Calculated properties

According to DFT-PBE, monoclinic Sc3InAl2N6 (scandium indium aluminum nitride) (Cm, No. 8) ((001) plane strained biaxially by +1.5%) has a theoretical band gap of 1.19 eV.
According to DFT (r2SCAN), a two-dimensional (2D) nanosheet of HfTaS2Te2 (under an in-plane biaxial strain of -0.5%) has a work function of 4.65 eV.
According to DFT (LDA), rhombohedral AgLaO2 (silver lanthanum oxide) (R-3m, No. 166) (remark: doubtful) has a hole mass (harmonic mean over directions) of 0.956 m_e.
According to mBJ, hexagonal HfSiC2 (P6_3mc, No. 186) has a mean electron effective mass of 0.40 electron masses.
According to DFT-PBE, SiGeO4 (P21/c) (+2.25% biaxial strain in the (001) plane) has a hole mass (harmonic mean over directions) of 1.411 m_e, an energy relative to the unstrained cell of 10.48 meV/atom and a mean in-plane stress, positive in tension of 8.310 GPa.
According to hybrid DFT (HSE06), a two-dimensional (2D) nanosheet of Zr2PtSe6 (zirconium platinum selenide) (in the HfZr2Se6 lattice) has a theoretical band gap of 1.45 eV.
According to GW (G0W0 from LDA), tausonite (strontium titanate) has a theoretical band gap of 3.47 eV. In the lab, it shows a band gap of 3.2 eV (powder, photoelectrochemical photocurrent spectrum).
According to rev-vdW-DF2, tetragonal bismuth oxybromide (+1.5% axial strain in the [100] direction) has a mean electron effective mass of 0.40 electron masses.
According to PBE+D3(BJ), monoclinic NbWS4 (niobium tungsten sulfide) (Cm, No. 8) has a lattice constant a of 11.92 Å, a lattice constant b of 3.230 Å, a lattice constant c of 5.609 Å, a density of 6.309 g/cm³, a mean distance to the nearest neighbour of 2.417 Å and a β of the conventional cell of 99.15 °.
At the DFT-PBE level, hexagonal GeSb2Te4 (R-3m) (+1.8% shear strain between [11-20] and [1-100]) shows an energy relative to the unstrained cell of 0.467 meV/atom and a shear stress of 0.263 GPa.
At the PET-OMat-S (machine-learned potential) level, rhombohedral Nb3V2N5 (niobium vanadium nitride) (R-3m, No. 166) (under 6 GPa pressure) shows a volume of 9.9 Å³ per atom.
According to DFT-PBEsol, monoclinic TiNbMoSi6 (titanium niobium molybdenum silicide) (P2, No. 3) ((001) plane strained biaxially by +2.4%) has a longest distance from Nb to its first shell of neighbours of 2.788 Å and a strain normal to the (001) plane of -0.926 %.
According to PET-MAD-S 1.6 (machine-learned potential), cubic PtSe (platinum selenide) (Fm-3m, No. 225) has a formation energy of -0.07 eV per atom.
According to r2SCAN+rVV10, trigonal ordered WS0.5Se0.5Te (P3m1, No. 156) (under 1 GPa pressure) has a mean electron effective mass of 0.48 electron masses.
According to LDA+U, monoclinic Li3Co2AuO6 (lithium cobalt gold oxide) (C2/m, No. 12) (remark: doubtful) has a density of states within about 0.4 eV of the Fermi level of 0.401 states/eV per atom.
At the SevenNet-l3i5 (machine-learned potential) level, cubic BaSrZrNbO6 (F-43m, No. 216) shows a volume of 14.6 Å³ per atom.
According to DFT-PBE, orthorhombic Al3P2As (Pmm2, No. 25) has a bulk modulus of 77 GPa.
According to DFT (r2SCAN), rhombohedral Li8IrO6 (lithium iridium oxide) (R-3, No. 148) (under 2.5 GPa pressure) has a volume of 8.2 Å³ per atom.
At the DFT-PBE level, NaCl-type sodium bromide (remark: doubtful; without LO-TO splitting) shows a highest zone-center phonon frequency of 134 cm⁻¹. Experiment gives NaBr (Fm-3m) a highest zone-centre phonon of 135 cm⁻¹ (film, far-infrared transmission).
At the DFT-PBE level, monoclinic Li3PS2Se2 (P2_1, No. 4) shows a volume of 21.8 Å³ per atom.
According to DFT (r2SCAN), hexagonal perovskite rubidium nickel chloride ((0001) plane strained biaxially by -2.25%) (remark: without LO-TO splitting) has a highest zone-center phonon frequency of 297 cm⁻¹.
At the DFT-PBE level, nordenskiöldine (CaB2SnO6) (under 16 GPa pressure) shows a change in volume of -10.69 %.
At the DFT-PBE level, Pb6S3SeTe2 (P2/m) shows a volume of 30.4 Å³ per atom.
According to DFT-PBEsol, monoclinic In4Al2As5Sb (Cm, No. 8) ((100) plane strained biaxially by -1%) has a volume of 26.8 Å³ per atom.
According to Stillinger-Weber (force field), Zn2SSe (P63mc) (+3% biaxial strain in the (0001) plane) has an energy relative to the unstrained cell of 15.50 meV/atom and a mean in-plane stress, positive in tension of 3.831 GPa.
At the DFT-PBE level, monoclinic Ba2SnRuO6 (barium tin ruthenium oxide) (C2/m, No. 12) shows a formation energy of -1.87 eV per atom.
At the PET-OMAD-S+D3(BJ) (machine-learned potential) level, rhombohedral Sc6AlN7 (scandium aluminum nitride) (R-3m, No. 166) shows an elastic constant C44 of 165.7 GPa, a Poisson's ratio (Hill average) of 0.197, a longitudinal speed of sound in a polycrystal of 10.02 km/s, a transverse speed of sound in a polycrystal of 6.155 km/s and an elastic Debye temperature of 924.8 K.
At the DFT (LDA) level, In8Te3Se3S2 (Pm) (remark: doubtful: the gap is so narrow that the bands may be crossed or inverted) shows a theoretical smallest direct gap of 0.076 eV.
According to GW (G0W0 from PBE), tetragonal ordered Zr0.5Hf0.5O2 (I-4m2, No. 119) (in the ZrTiO4 lattice) has a theoretical smallest direct gap of 6.301 eV.
According to MACE-MPA-0 (machine-learned potential), tetragonal HoCoCd2Ga3 intermetallic (P-4m2, No. 115) has a bulk modulus of 74 GPa.
According to DFT (LDA), rock-salt gallium arsenide (Fm-3m, No. 225) has a volume of 18.3 Å³ per atom. Experiment gives GaAs (F-43m) a volume of 22.59 Å³/atom (diffraction).
At the DFT (LDA) level, rhombohedral Al4Te3 (aluminum telluride) (R-3m, No. 166) (remark: doubtful: it includes the strain energy of another functional's geometry) shows a formation energy of -0.14 eV per atom.